ordered Hf0.75Zr0.25O2 (space group P-4m2, No. 115), -2% biaxial strain parallel to (100) by PBE => calculated smallest direct gap 4.271 eV
alpha-GaPO4 (space group P3121, No. 152), +3.6% biaxial strain parallel to (0001) by LDA => unit-cell edge length a 5.005 angstrom, unit-cell parameter c 10.77 angstrom, crystallographic density Dx 3.510 g/cm3, mean distance to the closest neighbouring atom 1.581 angstrom, minimum first-shell coordination distance d_min of Ga 1.808 angstrom, d_max from Ga to its first coordination shell 1.816 angstrom; vs measured: unstrained GaPO4 (P3121): a = 4.873, c = 11.032 Å (173 K, diffraction); unstrained GaPO4 (trigonal, P3121): density 3.567 g/cm³
ordered InSb0.5As0.5 (space group P-4m2, No. 115), +3% biaxial strain parallel to (001) by PBE => V/N 33.9 Å3/atom
indium gallium aluminum phosphide (In4GaAlP6) (space group Cm, No. 8), [001]–[010] shear strain: +2.25% by HSE06@PBE => calculated band gap Eg 1.74 eV
titanium tantalum oxide (TiTaO4) (space group I-4m2, No. 119) by MACE-MPA-0 (machine-learned potential) => lowest optical-branch frequency at the BZ center (negative for an imaginary mode) 63.88 cm-1
TiZrLaKO6 (space group P2/m, No. 10) by r2SCAN => heat of formation -3.37 eV/atom
In3Cu5O4 (space group C2/m) by MACE-MPA-0 (machine-learned potential) => V/N 16.7 Å3/atom
Eu2Ag5Al5 intermetallic (space group Pmmm, No. 47) by PBE+U => heat of formation -0.29 eV/atom
SrCaTi2O6 (space group I-42m), +1% uniaxial strain along [110] by PBE => V/N 11.9 Å3/atom
willemite-II Si3N4, +1% biaxial strain parallel to (001) by PBE0@PBE => calculated smallest direct gap 6.386 eV; vs measured: unstrained Si3N4 (cubic spinel, Fd-3m): band gap 4.8 eV (powder, soft X-ray absorption and emission spectroscopy)
MgTiAgTl intermetallic (space group F-43m, No. 216) by PET-OMat-S (machine-learned potential) => heat of formation 0.06 eV/atom
Zn2Cd4Se3Te3 (space group Cm, No. 8) by PBE+D3 => hole effective mass (harmonic mean over directions) 0.157 mₑ
ZnCdSSe (space group P3m1, No. 156), +1% biaxial strain parallel to (0001) by HSE06@PBE => calculated smallest direct gap 1.988 eV; vs measured: Cd0.5Zn0.5S0.5Se0.5 (wurtzite, P63mc): band gap 2.43 eV (film, 300 K, optical transmission)
Mg2GeSiO6 (space group R3) by PBEsol => electron effective mass 0.40 mₑ
ordered Sn0.5Ge0.25Si0.25 (space group Pmm2, No. 25), (001) in-plane biaxial strain of +2%, no out-of-plane cell relaxation by PBE => lowest optical-branch frequency at the BZ center (negative for an imaginary mode) 61.99 cm-1
SbNbC2 (space group R3m, No. 160) by PBE+D3(BJ) => hole effective mass (harmonic mean over directions) 0.474 mₑ
ordered Sn0.5Ge0.5Te (space group Pmn21, No. 31) by r²SCAN+rVV10 => calculated smallest direct gap 0.605 eV
W2MoSi6 (space group C222), +1.6% biaxial strain in the (100) plane, other dimensions held by PBEsol => ΔE vs. the undeformed cell 11.75 meV atom⁻¹, direction-averaged in-plane stress σip (positive for tension) 8.618 GPa
zinc oxide (ZnO) (space group P42/mnm, No. 136) by HSE06@PBE => calculated band gap Eg 2.56 eV; vs measured: ZnO (P63mc): band gap 3.37 eV (300 K)
Ir4Cd intermetallic (space group R-3m, No. 166), -1.5% biaxial strain parallel to (0001) by PET-OMat-S (machine-learned potential) => ΔE vs. the undeformed cell 12.34 meV atom⁻¹, direction-averaged in-plane stress σip (positive for tension) -8.790 GPa
barium titanium vanadium sulfide (Ba2TiVS6) (space group P-3m1, No. 164) by r²SCAN+rVV10 (remark: doubtful) => N(E) within ~0.2 eV of EF 0.214 states/eV per atom
cubic BP, +3% strain applied along the [111] axis by r2SCAN (remark: without LO-TO splitting) => highest optical phonon frequency at Γ 811 cm-1; vs measured: unstrained BP (zinc blende, F-43m): highest zone-centre phonon 794 cm⁻¹ (300 K, Raman scattering)
barium zirconium titanium oxide (Ba3ZrTi2O9) (space group Pmm2, No. 25), +3.6% biaxial strain parallel to (001) by LDA (remark: doubtful) => hole effective mass (harmonic mean over directions) 1.285 mₑ
NdOI (space group P4/nmm, No. 129), under an applied pressure of 8 GPa by PBE+D3(BJ) => unit-cell edge length a 4.019 angstrom, unit-cell parameter c 7.479 angstrom, crystallographic density Dx 7.893 g/cm3, mean distance to the closest neighbouring atom 2.618 angstrom, minimum first-shell coordination distance d_min of O 2.302 angstrom, d_max from O to its first coordination shell 2.302 angstrom; vs measured: NdOI (PbFCl type, P4/nmm) at ambient pressure: a = 4.056, c = 9.183 Å
barium calcium titanium oxide (BaCa2Ti3O9) (space group Cmmm, No. 65), under an applied pressure of 4.5 GPa by r2SCAN => V/N 11.6 Å3/atom
GeZnO2 (space group P4/nmm, No. 129) by PBE => N(E) within ~0.2 eV of EF 0.145 states/eV per atom
sodium arsenide (NaAs) (space group P4/mmm, No. 123) by revPBE => V/N 21.8 Å3/atom
A15 GaV3 (space group Pm-3n, No. 223) by PBE => V/N 13.7 Å3/atom
HfZrCSe (space group R3m) by SevenNet-0 (machine-learned potential) => isotropic shear modulus μ (Hill approximation) 71.90 GPa, aggregate Young's modulus Y (VRH) 185.0 GPa, elastic stiffness constant C11 235.5 GPa, elastic stiffness constant C12 72.29 GPa, elastic stiffness constant C13 100.5 GPa, elastic stiffness constant C33 300.5 GPa
LiTlOS (space group P4/nmm, No. 129) by LDA => V/N 15.1 Å3/atom
barium tin lead oxide (Ba2SnPbO6) (space group Fm-3m, No. 225) by r2SCAN (remark: without LO-TO splitting) => highest optical phonon frequency at Γ 719 cm-1
LaFe9Si4 (space group I4/mcm) by PBE => heat of formation -0.39 eV/atom